Computed values

SnInMn (I4mm, #107) was studied in WC, where its near-Fermi-level density of states (DOS, window half-width ≈ 0.2 eV) equals 0.674 states/eV per atom, its mean Fermi velocity ⟨vF⟩ equals 4.965 10⁵ m/s, its spin polarisation near the Fermi level equals -26.98 % and its highest spin magnetic moment among all atomic sites equals 3.211 μ_B.

Within vdW-DF2, MgPtZn (Pm) is found to have a near-Fermi-level density of states (DOS, window half-width ≈ 0.2 eV) of 0.324 states/eV per atom.

SnTaZrS6 (P3m1, #156) (at a pressure of 2 GPa) was studied in r2SCAN+rVV10, where its near-Fermi-level density of states (DOS, window half-width ≈ 0.2 eV) equals 0.271 states/eV per atom.

Li2ScSb (P4/mmm, #123) (at the lattice parameters of ScAg2Sb) was studied in HSE06, where its near-Fermi-level density of states (DOS, window half-width ≈ 0.2 eV) equals 0.187 states/eV per atom and its mean Fermi velocity ⟨vF⟩ equals 4.807 10⁵ m/s.

full-Heusler GaCo2Ti (+3% (001) biaxial strain) was studied in WC, where its near-Fermi-level density of states (DOS, window half-width ≈ 0.2 eV) equals 0.552 states/eV per atom, its mean Fermi velocity ⟨vF⟩ equals 2.408 10⁵ m/s, its spin polarisation near the Fermi level equals 48.53 % and its highest spin magnetic moment among all atomic sites equals 0.552 μ_B.

Within r2SCAN, Heusler FeCo2Si (+2.25% (001) biaxial strain) is found to have a near-Fermi-level density of states (DOS, window half-width ≈ 0.2 eV) of 0.169 states/eV per atom, a mean Fermi velocity ⟨vF⟩ of 9.285 10⁵ m/s, a highest spin magnetic moment among all atomic sites of 3.143 μ_B, an E_strain of 11.53 meV per atom and an average in-plane normal stress (+ tensile, − compressive) of 7.383 GPa. When unstrained FeCo2Si (L2_1 full Heusler, Fm-3m) is measured, the ordered moment is 2.6 μB (for Fe, 300 K, XMCD at L2).

Eu2Cu2SiGe (P-6m2) (on the lattice of Ca2Cu2SiGe) was studied in PBEsol+SOC, where its near-Fermi-level density of states (DOS, window half-width ≈ 0.2 eV) equals 2.100 states/eV per atom, its highest spin magnetic moment among all atomic sites equals 6.337 μ_B and its maximum absolute m_orb over all atomic sites equals 0.575 μ_B.

NiCo2FeN (P4/mmm, #123) (at the lattice parameters of FeCo2PdN) was studied in r2SCAN, where its near-Fermi-level density of states (DOS, window half-width ≈ 0.2 eV) equals 0.663 states/eV per atom, its spin polarisation near the Fermi level equals -71.46 % and its highest spin magnetic moment among all atomic sites equals 2.883 μ_B.

Within r2SCAN+SOC, Mo2CGe (R3m, #160) is found to have a near-Fermi-level density of states (DOS, window half-width ≈ 0.2 eV) of 0.558 states/eV per atom and a mean Fermi velocity ⟨vF⟩ of 4.636 10⁵ m/s.

Zn2RuSc (I4/mmm, #139) (at the lattice parameters of YRuZn2) was studied in OFR2, where its near-Fermi-level density of states (DOS, window half-width ≈ 0.2 eV) equals 0.460 states/eV per atom and its mean Fermi velocity ⟨vF⟩ equals 5.364 10⁵ m/s.

Within optPBE-vdW, In3AuBa (I4mm, #107) (-1% (110) biaxial strain) is found to have a near-Fermi-level density of states (DOS, window half-width ≈ 0.2 eV) of 0.421 states/eV per atom, an E_strain of 1.517 meV per atom and an average in-plane normal stress (+ tensile, − compressive) of -0.758 GPa.

AlPd2 (I4/mmm) (on the lattice of AlAu2) was studied in r2SCAN, where its near-Fermi-level density of states (DOS, window half-width ≈ 0.2 eV) equals 0.411 states/eV per atom and its mean Fermi velocity ⟨vF⟩ equals 7.513 10⁵ m/s.

Within vdW-DF-cx, Ta3NbW2Ru2 (Pmm2) is found to have a near-Fermi-level density of states (DOS, window half-width ≈ 0.2 eV) of 0.453 states/eV per atom.

Within HSE06, Ti4C2AsP (P-6m2, #187) (at the lattice parameters of Ti4C2SbP) is found to have a near-Fermi-level density of states (DOS, window half-width ≈ 0.2 eV) of 0.531 states/eV per atom.

Within PBEsol, CuHfSi2 (P4/nmm, #129) (-2.4% (001) biaxial strain) is found to have a near-Fermi-level density of states (DOS, window half-width ≈ 0.2 eV) of 0.360 states/eV per atom, an E_strain of 14.00 meV per atom and an average in-plane normal stress (+ tensile, − compressive) of -6.731 GPa.

AgAuZr4 (P4/mmm, #123) was studied in optB86b-vdW, where its near-Fermi-level density of states (DOS, window half-width ≈ 0.2 eV) equals 0.614 states/eV per atom.

MoSnS4 (Cm, #8) was studied in HSE06, where its near-Fermi-level density of states (DOS, window half-width ≈ 0.2 eV) equals 0.245 states/eV per atom.

Within LDA, Sr4ZnIn (P4/mmm) (+2.4% uniaxial strain along [001]) is found to have a near-Fermi-level density of states (DOS, window half-width ≈ 0.2 eV) of 0.609 states/eV per atom, an E_strain of 1.421 meV per atom and a uniaxial stress (tension positive) of 0.627 GPa.

Within HSE03+SOC, Al3Cu2Ag (P-3m1, #164) is found to have a near-Fermi-level density of states (DOS, window half-width ≈ 0.2 eV) of 0.310 states/eV per atom.

AlGaZn2La (Imm2, #44) was studied in HSE06, where its near-Fermi-level density of states (DOS, window half-width ≈ 0.2 eV) equals 0.228 states/eV per atom.

ordered Sn0.375Si0.125Ge0.5 (Cm, #8) (at a pressure of 0.5 GPa) was studied in LDA, where its near-Fermi-level density of states (DOS, window half-width ≈ 0.2 eV) equals 0.072 states/eV per atom.

Within PBEsol, GeSiC (P3m1, #156) (at a pressure of 3 GPa) is found to have a near-Fermi-level density of states (DOS, window half-width ≈ 0.2 eV) of 0.211 states/eV per atom, a directionally averaged bare plasma frequency of 4.942 eV, an ωp (basal plane) of 5.160 eV, a c-axis Drude plasma frequency of 4.475 eV, a ρ0λ averaged over transport directions of 16.43 10⁻¹⁶ Ω m² and a ρλ figure of merit for basal-plane transport of 15.66 10⁻¹⁶ Ω m².

Within LDA, VGeP (P4/nmm, #129) is found to have a near-Fermi-level density of states (DOS, window half-width ≈ 0.2 eV) of 0.320 states/eV per atom.

Within WC, Ag3CaGe (P4mm, #99) (at the lattice parameters of CaPd3Ge) is found to have a near-Fermi-level density of states (DOS, window half-width ≈ 0.2 eV) of 0.451 states/eV per atom.

MgSn3 (I4/mmm) was studied in r2SCAN (remark: doubtful), where its near-Fermi-level density of states (DOS, window half-width ≈ 0.2 eV) equals 0.501 states/eV per atom and its mean Fermi velocity ⟨vF⟩ equals 10.40 10⁵ m/s.

PdLa3Ba (Pm-3m, #221) (at the lattice parameters of BaSr3Pd) was studied in HSE06, where its near-Fermi-level density of states (DOS, window half-width ≈ 0.2 eV) equals 1.977 states/eV per atom.

Within WC, TiRh3 (Pm-3m) (-3% uniaxial strain along [001]) is found to have a near-Fermi-level density of states (DOS, window half-width ≈ 0.2 eV) of 0.938 states/eV per atom and a mean Fermi velocity ⟨vF⟩ of 4.002 10⁵ m/s.

NbNiTe (P3m1, #156) (at the lattice parameters of NiSbTe) was studied in r2SCAN+SOC, where its near-Fermi-level density of states (DOS, window half-width ≈ 0.2 eV) equals 0.537 states/eV per atom, its highest spin magnetic moment among all atomic sites equals 0.733 μ_B and its maximum absolute m_orb over all atomic sites equals 0.014 μ_B.

Al2Ni (P-62m, #189) was studied in LDA, where its near-Fermi-level density of states (DOS, window half-width ≈ 0.2 eV) equals 0.363 states/eV per atom.

ZnRuCa (Imma, #74) was studied in PBEsol, where its near-Fermi-level density of states (DOS, window half-width ≈ 0.2 eV) equals 0.583 states/eV per atom, its arithmetic mean of the Voigt and Reuss shear moduli equals 46.69 GPa, its modulus of elasticity (Hill average) equals 121.7 GPa, its directionally averaged bare plasma frequency equals 4.274 eV, its ρ0λ averaged over transport directions equals 13.23 10⁻¹⁶ Ω m² and its Poisson's ratio (Voigt–Reuss–Hill average) equals 0.303.

Y4As3Sb (Cmmm) was studied in HSE06, where its near-Fermi-level density of states (DOS, window half-width ≈ 0.2 eV) equals 0.072 states/eV per atom.

YLa3O (Pm-3m, #221) (at a pressure of 1 GPa) was studied in PBEsol, where its near-Fermi-level density of states (DOS, window half-width ≈ 0.2 eV) equals 0.831 states/eV per atom.